At the MACE-MPA-0 (machine-learned potential) level, monoclinic Sr2RuSnO6 [C2/m] shows a heat of formation of -2.11 eV per atom.

At the GW (G0W0 from PBEsol) level, zinc-blende aluminum monophosphide shows a calculated Eg (direct) of 4.175 eV. In experiments on AlP (F-43m), the smallest direct gap is 3.6 eV (298 K).

At the PET-OMat-S (machine-learned potential) level, orthorhombic Si3C2Ge [Pmm2] shows a heat of formation of 0.18 eV per atom.

According to DFT-LDA, monoclinic SnPbSSe [Pm] (-0.75% uniaxial strain parallel to [010]) has a cell volume per atom of 25.2 Å3/atom.

At the PBE+D3 level, 3C-carborundum [F-43m] (remark: doubtful: it includes the strain energy of another functional's geometry) shows a heat of formation of -0.29 eV per atom. In experiments on SiC (F-43m), the formation enthalpy is -62.7 kJ/mol (3C, 298 K).

According to GGA-PBEsol, trigonal TiCrAlC [P3m1] (+1.5% uniaxial strain parallel to [0001]) has a N(E) within ~0.4 eV of EF of 0.624 states/eV per atom, a strain energy of 2.304 meV atom⁻¹ and a uniaxial stress (tension positive) of 4.044 GPa.

At the GGA-PBE level, monoclinic aluminum orthotantalate (AlTaO4) [P2/c] shows a calculated Eg (direct) of 3.853 eV.

At the HSE06@PBE level, hexagonal Be2YN2Cl [P-6m2] shows a calculated Eg (direct) of 2.953 eV.

According to GGA-PBE, trigonal PbGe2SnTe5 [P3m1] (remark: doubtful: it includes the strain energy of another functional's geometry) has a heat of formation of -0.15 eV per atom.

According to r²SCAN, Co2NiSi6 [Cmmm] (remark: doubtful: it includes the strain energy of another functional's geometry) has a configurational energy (I4/mmm ordering taken as zero) of -3.282 meV atom⁻¹.

According to optB88-vdW, Sn3TeSe5 [P3m1] (on the lattice of Pt3TeSe5) has a N(E) within ~0.2 eV of EF of 0.288 states/eV per atom.

According to GGA-PBE, cubic barium metatitanate (remark: doubtful: it includes the strain energy of another functional's geometry) has an energy difference ΔE with respect to the R3m phase of 10.91 meV atom⁻¹.

According to MS2, cubic CdZnIn4O8 [F-43m] has a calculated Eg (direct) of 1.338 eV.

At the HSE03 level, TiNbO4 [P21] (on the lattice of YNbO4) shows a calculated bandgap of 0.00 eV.

According to GGA-PBE, orthorhombic CaCl2 [Pnnm] (+2.4% biaxial strain in the (010) plane, other dimensions held) (remark: without LO-TO splitting) has a highest optical phonon frequency at Γ of 225 cm-1.

At the rigid-ion Morse (force field) level, orthorhombic zirconium(IV) silicate (ZrSiO4) [Cmmm] (remark: doubtful: it relaxed to a cell whose proportions differ from the given one's by over 8%) shows a Voigt–Reuss–Hill shear modulus of 117.4 GPa and an E_VRH of 309.8 GPa. Experiment gives ZrSiO4 (zircon, I41/amd) a shear modulus of 98.5 GPa (293 K, resonant ultrasound spectroscopy) and a Young's modulus of 206 GPa.

At the r2SCAN+SOC level, Sn5Ge2Si5 [P3m1] shows a N(E) within ~0.4 eV of EF of 0.126 states/eV per atom.

At the GGA-PBEsol level, trigonal tin(IV) oxide (SnO2) [P3221] shows a calculated Eg (direct) of 1.735 eV. Experimentally, SnO2 (tetragonal, P42/mnm) has a band gap of 3.6 eV.

According to MACE-MPA-0 (machine-learned potential), trigonal Mn2TeSe [P3m1] has a Voigt–Reuss–Hill shear modulus of 13.47 GPa, an E_VRH of 36.27 GPa, a C11 of 59.28 GPa, a C12 of 30.84 GPa, a C13 of 27.85 GPa and a C33 of 61.89 GPa.

According to GGA-PBEsol, trigonal Al3As2Sb [P3m1] (-1.5% uniaxial strain parallel to [0001]) has a cell volume per atom of 24.8 Å3/atom.

According to r²SCAN, cubic PbZrO3 [Pm-3m] has a cell volume per atom of 14.4 Å3/atom. Experimentally, PbZrO3 (Pbam) has a volume of 14.25 Å³/atom (300 K, diffraction).

At the LAK level, trigonal InGa2AsSb2 [P3m1] (sheared by +2.25% between the [0001] and [1-100] axes) shows a N(E) within ~0.2 eV of EF of 0.044 states/eV per atom.

According to MACE-MPA-0 (machine-learned potential), orthorhombic Mn2FePtNi12 [Pmmm] (+2% equibiaxial strain in (010), other strain components zero) has a strain energy of 11.44 meV atom⁻¹ and an avg. in-plane stress (+ = tension) of 7.511 GPa.

At the GGA-PBE level, monoclinic TiRu2IrO8 [P2/m] (+1.6% uniaxial strain parallel to [100]) shows a distance from ruthenium to the furthest atom in its first coordination sphere of 1.999 Å and an average lateral strain of -0.640 %.